DFT results

Cs₂POF₅ (I4mm, no. 107)
functional: AM05
electron effective mass: 0.55 m0

Sn₂Si₃C₃ (Pm, no. 6)
functional: DFT-PBEsol
wavenumber of the lowest-lying optical phonon at the Brillouin zone centre (negative if imaginary): 76.29 cm-1

ReSeTe (P3m1, no. 156), cell parameters taken from CrSeTe
functional: rVV10+SOC
average DOS within approximately ±0.2 eV of the Fermi level: 0.924 states/eV per atom
largest on-site spin moment: 0.848 Bohr magnetons
highest atom-resolved orbital moment mL in absolute value: 0.157 Bohr magnetons

InTi₂ (Cmcm, no. 63), biaxial ε∥ = -1.5%, (001) plane
functional: DFT-HSE06
atomic volume: 17.8 Å^3/atom

C54 TiGe2 (Fddd), -1% biaxial strain in the (001) plane
functional: DFT-HSE06
atomic volume: 15.4 Å^3/atom
experiment: unstrained TiGe2 (Fddd): volume 15.97 Å³/atom (diffraction)

AuK₃CsCl₃ (Pm3̄m, no. 221)
functional: DFT-HSE06
atomic volume: 37.6 Å^3/atom

SnZnInLa (Pmmm, no. 47)
functional: DFT-r2SCAN
remark: doubtful
mean magnitude of the group velocity on the Fermi surface: 6.486 10⁵ m/s

SnGe₃Se₄ (Cm, no. 8)
functional: rVV10
electron effective mass: 0.24 m0

NbTaCN (P3̄m1, no. 164), cell parameters taken from TaMoCN
functional: DFT-PBEsol
bulk resistivity at room temperature: 31.5 μΩ·cm

SbAsSSe₂ (C2/m, no. 12)
functional: rev-vdW-DF2
atomic volume: 24.9 Å^3/atom

V₂Rb₂Br₅Cl (Amm2, no. 38)
functional: MACE-MPA-0 (machine-learned potential)
remark: not the ground state
highest phonon frequency at q = 0 for the cell used in the calculation: 252.0 cm-1
mixing enthalpy with respect to P63/mmc RbVBr₃ and P63/mmc RbVCl₃: 1.372 meV/atom

AgNiMg₂ (P4/mmm, no. 123)
functional: SevenNet-0 (machine-learned potential)
remark: without LO-TO splitting
highest Γ-point phonon frequency: 288 cm-1

Ni2CuGa (P4/mmm)
functional: OFR2
remark: doubtful
mean magnitude of the group velocity on the Fermi surface: 3.790 10⁵ m/s

BiRb₃F₆ (R3, no. 146)
functional: DFT-r2SCAN
lattice parameter along the a axis: 6.829 Å
lattice constant c: 16.31 Å
mass density: 4.381 g/cm^3
mean nearest-neighbour (NN) spacing: 2.417 Å
mean bond length at the Rb site for 6-fold coordination: 2.816 Å

RhYH₆ (R3̄m, no. 166)
functional: RPA@r2SCAN
heat of formation: -0.37 eV per atom

HP-bismuth trioxide (P31c, no. 159), biaxial ε∥ = +0.8%, (0001) plane
functional: r2SCAN0+SOC
calculated minimum direct energy gap: 3.715 eV
energy difference ΔE with respect to the unstrained lattice: 0.695 meV/atom
⟨σ∥⟩ (tension positive): 0.872 GPa
experiment: unstrained Bi2O3 (β, tetragonal, P-421c): band gap 2.58 eV

LaSF (P-6m2)
functional: PET-MAD-S 1.6 (machine-learned potential)
energy relative to the P4/nmm phase: 66.86 meV/atom

Mg2LaZnP3 (P63/mmc)
functional: CAM-B3LYP
calculated band gap: 3.84 eV

PtBa₃O₄ (I4/mmm, no. 139), (001) in-plane biaxial strain of +1%, no out-of-plane cell relaxation
functional: DFT-PBEsol
remark: without LO-TO splitting
highest Γ-point phonon frequency: 601 cm-1

2H-silver aluminium oxide
functional: DFT-PBEsol
remark: without LO-TO splitting
highest Γ-point phonon frequency: 782 cm-1
experiment: AgAlO2 (3-layer polytype, R-3m): highest zone-centre phonon 711 cm⁻¹ (powder, Raman)

InZn₂Zr₃ (P4/mmm, no. 123)
functional: DFT-HSE06
heat of formation: -0.29 eV per atom

Al₂SrSe₄ (I422, no. 97)
functional: PET-OMat-S+D3(BJ) (machine-learned potential)
bulk modulus: 35 GPa

VSrAsO₆ (P312, no. 149)
functional: r2SCAN+rVV10
remark: doubtful
direction-averaged hole mass mh (harmonic mean): 5.945 m0

Ru₂ScSrGe₂ (P4mm, no. 99)
functional: MS0
average DOS within approximately ±0.2 eV of the Fermi level: 0.512 states/eV per atom

Ba2CuNiGe6 (Amm2)
functional: DFT-PBEsol
atomic volume: 20.1 Å^3/atom

BiBa₄AsO₈ (Cmmm, no. 65), uniaxially strained by -0.75% along [100]
functional: r2SCAN-L
energy difference ΔE with respect to the unstrained lattice: 0.470 meV/atom
uniaxial stress (+ tensile, − compressive): -0.962 GPa

K2PtS2 (Cmc21)
functional: r2SCAN+SOC
heat of formation: -1.11 eV per atom

InZnCuBa (R3m, no. 160)
functional: DFT-r2SCAN
in-plane ρλ product: 14.05 10⁻¹⁶ Ω m²
ρλ along the c-axis: 20.94 10⁻¹⁶ Ω m²

Zn₂HgCdS₄ (P4̄2m, no. 111), strained +1.8% in shear between [110] and [001]
functional: DFT-HSE06
calculated minimum direct energy gap: 1.975 eV
energy difference ΔE with respect to the unstrained lattice: 0.805 meV/atom
σ_shear: 0.630 GPa

Ti3NbAl2 (P-3m1)
functional: r2SCAN+SOC
average DOS within approximately ±0.2 eV of the Fermi level: 0.957 states/eV per atom

Y₂Ba₂O₅ (Ima2, no. 46)
functional: r2SCAN+D3(BJ)-ATM
calculated band gap: 3.12 eV

cadmium indium oxide (P4̄2m, no. 111)
functional: DFT-PBEsol
heat of formation: -1.24 eV per atom